Calculated properties

HfSi [Cmmm] | PBEsol | near-Fermi-level density of states (DOS, window half-width ≈ 0.2 eV): 0.423 states/eV per atom | Fermi velocity averaged over the Fermi surface: 5.185 10⁵ m/s
Ca2N [R-3m], using the Sr2N cell parameters | PBEsol | near-Fermi-level density of states (DOS, window half-width ≈ 0.2 eV): 0.309 states/eV per atom | Fermi velocity averaged over the Fermi surface: 4.675 10⁵ m/s | Drude plasma energy ħω_p averaged over directions: 2.501 eV | ħω_p,ab: 3.019 eV | Drude plasma energy ħω_p along the c axis: 0.732 eV | ρ × λ (directional average): 37.13 10⁻¹⁶ Ω m²; vs measured: unstrained Ca2N (R-3m): plasma energy = 2.78 eV (Drude-Lorentz fit to reflectivity)
Ta5W2C7 [R-3m], under uniaxial strain of -2% in the [1-100] direction | r2SCAN | near-Fermi-level density of states (DOS, window half-width ≈ 0.4 eV): 0.342 states/eV per atom | strain energy Es: 6.589 meV atom⁻¹ | uniaxial stress σ (positive in tension): -9.877 GPa
InGa2AlO6 [R3], +1% [1-100] uniaxial strain, lateral dimensions fixed | r2SCAN | effective mass of electrons: 0.26 m₀
FeNi [R-3m] | r2SCAN (remark: doubtful: it includes the strain energy of another functional's geometry) | E − E(CsCl-type): -32.40 meV atom⁻¹
Zr2CN [C2/m] | r2SCAN | mass density: 6.878 g cm⁻³ | avg. NN distance rNN: 2.309 angstrom | lattice parameter along the a axis: 10.91 angstrom | unit-cell edge length b: 3.290 angstrom | c-axis lattice parameter: 5.696 angstrom | lattice angle β of the conventional cell: 100.0 deg
Pb2SnCd2S5 [R3m] | PW91 | computed Eg (direct): 0.705 eV
Sn4S2SeTe [C2/m], ε_biax = -0.5% in the (100) plane | optB88-vdW | cell volume per atom: 27 Å3/atom
EuPtAlGe2 [Imm2] | r2SCAN | density of states at the Fermi level: 0.430 states/eV per atom | spin polarization near the Fermi level: 34.44 % | maximum site-projected spin moment: 6.739 μB
CuGa [Pm-3m] | PET-OMAD-S (machine-learned potential) | formation energy from the elements: 0.0 eV per atom
CoPt3GeSi3 [Pm], ε_biax = +2% in the (010) plane | vdW-DF-cx | cell volume per atom: 15 Å3/atom
HfMoO5 [I4mm] | r2SCAN | computed Eg (direct): 1.310 eV
Y2Cl3 [C2/m], +3.6% equibiaxial strain in (001), other strain components zero | PBE | computed Eg (direct): 0.876 eV; vs measured: Y2Cl3 (C2/m): optical gap = 1.14 eV (at room temperature, from optical reflectance, on a pressed powder)
Ni2Al [P-3m1], ε_biax = +2% in the (11-20) plane | LDA | lattice parameter along the a axis: 3.983 angstrom | c-axis lattice parameter: 4.956 angstrom | mass density: 7.168 g cm⁻³ | avg. NN distance rNN: 2.376 angstrom | minimum distance from Ni to its nearest neighbors: 2.339 angstrom | longest Ni–X distance (X = first-shell neighbor): 2.983 angstrom
YCu2PS2 [I4/mmm] | PBEsol | near-Fermi-level density of states (DOS, window half-width ≈ 0.2 eV): 0.852 states/eV per atom
HfN [P63/mmc], +1.2% uniaxial strain along [0001] | MACE-MPA-0 (machine-learned potential) | strain energy Es: 2.338 meV atom⁻¹ | uniaxial stress σ (positive in tension): 5.312 GPa
CoRhAl2 [Imm2] | PBE (remark: doubtful: the average over energy may be far from the value at the Fermi level itself, and can even change the other way) | near-Fermi-level density of states (DOS, window half-width ≈ 0.4 eV): 0.388 states/eV per atom
cubic SrTiO3 [Pm-3m], +1.6% uniaxial strain along [110] | PBE | computed Eg (direct): 2.118 eV; vs measured: unstrained SrTiO3 (cubic perovskite, Pm-3m): smallest direct gap = 3.75 eV (Γ-Γ)
AgZn2InSe4 [I-42m] | PBE | effective mass of electrons: 0.05 m₀
CuGaF4 [Cmmm] | PBE+D3(BJ) | formation energy from the elements: -1.9 eV per atom
MgSnN2 [R3m] | PBE | mass density: 4.901 g cm⁻³ | avg. NN distance rNN: 2.066 angstrom | lattice parameter along the a axis: 3.439 angstrom | c-axis lattice parameter: 16.97 angstrom | ⟨dNN⟩ (Mg site, 4-fold coordination): 2.103 angstrom
NbC [F-43m] | LDA | near-Fermi-level density of states (DOS, window half-width ≈ 0.2 eV): 0.502 states/eV per atom | Fermi velocity averaged over the Fermi surface: 5.328 10⁵ m/s
TiGeO4 [Cmmm] | PBE | mass density: 5.022 g cm⁻³ | avg. NN distance rNN: 1.924 angstrom | lattice parameter along the a axis: 6.458 angstrom | unit-cell edge length b: 6.488 angstrom | c-axis lattice parameter: 2.912 angstrom | ⟨dNN⟩ (Ti site, 6-fold coordination): 1.964 angstrom
Ga5Al2SbAs6 [R3m], P = 8 GPa | PBEsol | cell volume per atom: 21 Å3/atom